A neutral Ti-on-Hf antisite in HfTi3C2 (P63/mmc) (48-atom cell, from the pure elements) was studied in DFT (r2SCAN), where its energy of formation equals 0.05 eV. The (100) surface of Pb3S2Se (Immm) (8.4 Å film) was studied in HSEsol+SOC, where its theoretical E_gap equals 1.33 eV. V_Co^{0} in a sheet of CoAlCl6 (32-atom cell) was studied in DFT (r2SCAN), where its distance between the outermost atomic planes equals 2.920 Å, its mean outward displacement of first-shell atoms from the defect site equals 0.189 Å and its maximum atomic displacement in the host lattice equals 0.217 Å. Within HISS, V_Mg^{0} in CaMg2Zn9 (#12) (36-atom cell) is found to have a mean density of states in a window of roughly ±0.4 eV centred on EF of 0.228 states/eV per atom. Within DFT (PBEsol), Ta substituting for Ti in Ti2IrCo (R-3m) (1 in 16) is found to have an a-axis lattice constant of 4.285 Å, a cell length c of 10.50 Å, an avg. dopant–NN distance (8 neighbors) of 2.644 Å and a volumetric strain based on volume per atom of 0.711 %. Within optPBE-vdW, the (010) facet of Ta11Nb (#65) (7.0 Å film) is found to have a mean density of states in a window of roughly ±0.2 eV centred on EF of 1.379 states/eV per atom. Within HSE06+D3(BJ), V_Cu^{0} in YCu2Sb2S2O4 (#139) (44-atom cell) is found to have a mean density of states in a window of roughly ±0.4 eV centred on EF of 0.205 states/eV per atom. Pd_Al^{0} in Sr3Pd7Al2 (#12) (36-atom cell) was studied in DFT (PBEsol), where its mean density of states in a window of roughly ±0.4 eV centred on EF equals 0.386 states/eV per atom. Within DFT (PBEsol), Pd_Cu (site 2 of 3) in Co2NiCu3Al6 (#8) (1 in 9) is found to have an a-axis lattice constant of 8.210 Å, a lattice parameter b of 5.759 Å, a cell length c of 6.512 Å, an avg. dopant–NN distance (14 neighbors) of 2.701 Å and a volumetric strain based on volume per atom of 0.754 %. Sr2VInAl2S8 (P-42m) was studied in vdW-DF, where its theoretical E_gap equals 0.54 eV. Within MS2, the (10-10) facet of GaBiTe2 (#166) (7.6 Å film) (remark: doubtful: it includes the strain energy of another functional's geometry) is found to have a surface energy σ of 0.40 J/m^2. Al_Si (site 1 of 3) in Ti3Mo2Si3C8 (#156) (16.7% Al) was studied in DFT-LDA, where its mean density of states in a window of roughly ±0.4 eV centred on EF equals 0.353 states/eV per atom. Within DFT (r2SCAN), the (10-10) facet of PdAuSb2 (#164) (7.4 Å film) is found to have a surface energy σ of 0.52 J/m^2. Within HISS, CsCaHF2 (#123) is found to have a bulk modulus B of 41 GPa. Ge substituting for As (site 1 of 2) in Ba8AgAs5 (I-4) (10% Ge) was studied in B1WC (remark: doubtful: differences from other cells or methods may come from unequal k-meshes, smearings or other settings), where its maximum atom-resolved spin moment equals 0.229 Bohr magnetons. Within r2SCAN+D4, the (010) surface of Sr5AgO6 (C2/m) (5.3 Å film) is found to have a surface energy σ of 1.48 J/m^2. Within evGW@r2SCAN, Bi4SiGeO10 (#8) is found to have a threshold energy for strong absorption (10 per micrometer) of 5.578 eV, an optical reflectivity at a wavelength of 589 nm of 12.84 %, a n(589 nm) of 2.117, a k (589 nm) of 0.000, a n(193 nm) of 2.981 and a k (193 nm) of 1.159. Within PET-MAD-S 1.6 (machine-learned potential), SrPtAs (#109) is found to have a V/N of 23.4 Å³ per atom. Within DFT (r2SCAN), the (100) facet of YTiGe (#139) (4.0 Å film) is found to have a work function φ of 3.34 eV. Within hybrid DFT (HSE06), the (100) surface of VPtGa (I4mm) (9.7 Å film) is found to have a work function φ of 4.28 eV. ScPdGa (Pnma) was studied in DFT-LDA (remark: doubtful: it includes the strain energy of another functional's geometry), where its formation energy equals -0.89 eV per atom. Within DFT (r2SCAN), AlB2-type yttrium diboride is found to have a mean density of states in a window of roughly ±0.4 eV centred on EF of 0.298 states/eV per atom. A 2D form of germanium(II) sulfide (#156) (1 layer) was studied in DFT-LDA (remark: doubtful), where its ionisation energy equals 6.72 eV. As measured, GeS (orthorhombic (GeS-type, Pnma)) has an ionisation energy of 5.7 eV (photoemission). Within DFT (r2SCAN), the (11-20) facet of LaAgSeTe (#166) (4.7 Å film) is found to have a theoretical E_gap of 1.94 eV. Within rVV10, V_S^{0} (site 5 of 7) in TaW3S7Te (#1) (24-atom cell, from the pure elements) (remark: doubtful: it relaxed to a cell whose proportions differ from the given one's by over 8%) is found to have an energy of formation of 3.30 eV. Al_P^{0} (site 1 of 4) in Ga3AlP4 (#2) (32-atom cell) was studied in DFT (r2SCAN), where its mean outward displacement of first-shell atoms from the defect site equals 0.157 Å and its maximum atomic displacement in the host lattice equals 0.179 Å. Within r2SCAN+SOC, V_Hf^{0} in HfIr3B4 (#147) (48-atom cell, from the pure elements) (remark: doubtful: it includes the strain energy of another functional's geometry) is found to have an energy of formation of 2.27 eV. Within DFT (PBEsol), the (110) facet of Fe4Al3Si (#123) (9.9 Å film) is found to have an average nearest-neighbor distance ⟨dNN⟩ of 2.402 Å, a vertical distance between the film's topmost and bottommost nuclei of 8.518 Å and a smallest interatomic separation of 2.304 Å. Within DFT (r2SCAN), Zr substituting for La in MgLa2GeO6 (R-3) (1 in 6) is found to have an a-axis lattice constant of 5.504 Å, a cell length c of 13.32 Å, an avg. dopant–NN distance (3 neighbors) of 2.210 Å and a volumetric strain based on volume per atom of -0.737 %. Within DFT (PBEsol), C_i^{0} in Mn2Fe3Ga3 (#47) (32-atom cell, from the pure elements) is found to have an energy of formation of -0.55 eV. Within HSE12s, HfAs (#63) is found to have a mean density of states in a window of roughly ±0.4 eV centred on EF of 0.340 states/eV per atom. Within DFT (r2SCAN), A15 Mo3Ge (#223) is found to have an a-axis lattice constant of 4.934 Å. As measured, it has a = 4.933 Å (polycrystal).